GGA-PBEsol predicts that Pt₃Cd₃Sn₂ (Pm) has a ΔEf of -0.29 eV per atom.
MACE-MPA-0 (machine-learned potential) predicts that CoFe (Cmmm) has a ΔEf of -0.01 eV per atom.
SevenNet-0 (machine-learned potential) predicts that PtPb₂ (P31m) has a ΔEf of -0.17 eV per atom.
GGA-PBEsol predicts that CsAu4Se3 (P4/mmm) (remark: doubtful: it includes the strain energy of another functional's geometry) has a ΔEf of -0.08 eV per atom.
MACE-MPA-0 (machine-learned potential) predicts that GeSn9 (R3m) has a ΔEf of 0.02 eV per atom.
SevenNet-l3i5 (machine-learned potential) gives Mg₃CdZn₂O₆ (P3m1) a ΔEf of -1.94 eV per atom.
GGA-PBEsol gives ZrSiC2 (P3m1) a ΔEf of -0.06 eV per atom.
GGA-PBE predicts that LuFeSi2 (Pnma) has a ΔEf of -0.58 eV per atom.
GGA-PBEsol gives GaAlO₃ (R3m) a ΔEf of -2.51 eV per atom.
rSCAN predicts that ordered PbHf₀.₅Ti₀.₅O₃ (P4mm) has a ΔEf of -2.75 eV per atom.
r2SCAN meta-GGA predicts that ordered HgS₀.₆Se₀.₄ (I-4m2) has a ΔEf of -0.21 eV per atom.
GGA-PBEsol predicts that CaTiO₂F₂ (R3m) has a ΔEf of -3.32 eV per atom.
MACE-MPA-0 (machine-learned potential) predicts that SrZrO3 (Cmcm) has a ΔEf of -3.40 eV per atom. Experimentally, SrZrO3 (orthorhombic perovskite, Pnma) has a formation enthalpy of -1768 kJ/mol (powder, 298.15 K, emf third-law analysis combined with binary oxide data).
PBE+U gives Sr3Nb2VO9 (P-3m1) a ΔEf of -3.17 eV per atom.
vdW-DF-C09 predicts that SrPbZrRuO₆ (I-4) (remark: doubtful: it includes the strain energy of another functional's geometry) has a ΔEf of -2.46 eV per atom.
DFT-LDA gives MgCd2SnO4 (Amm2) (remark: doubtful: it includes the strain energy of another functional's geometry) a ΔEf of -1.60 eV per atom.
PET-OMAD-S (machine-learned potential) predicts that SnSi₅Ge₆ (Pmm2) has a ΔEf of 0.03 eV per atom.
GGA-PBE gives ordered Ge₀.₅Si₀.₅O₂ (I4₁md) a ΔEf of -2.04 eV per atom.
GGA-PBE gives Mg₂PtGa (F-43m) a ΔEf of -0.48 eV per atom.
GGA-PBEsol predicts that Ba₂SrP₂O₈ (R-3m) has a ΔEf of -3.01 eV per atom.
LAK predicts that ordered Sn₀.₂Si₀.₈C (R3m) (remark: doubtful: it includes the strain energy of another functional's geometry) has a ΔEf of 0.05 eV per atom.
DFT-LDA predicts that Hg₃S₂Se (I-4m2) has a ΔEf of -0.25 eV per atom.
DFT-LDA gives CaWO₄ (calcium tungsten oxide) (I4₁/amd) (remark: doubtful: it includes the strain energy of another functional's geometry) a ΔEf of -2.88 eV per atom. In experiments on CaWO4 (tetragonal, I41/a), the formation enthalpy is -1641 kJ/mol.
GGA-PBEsol predicts that CuGaS₂ (copper gallium disulfide) (P3m1) has a ΔEf of -0.52 eV per atom.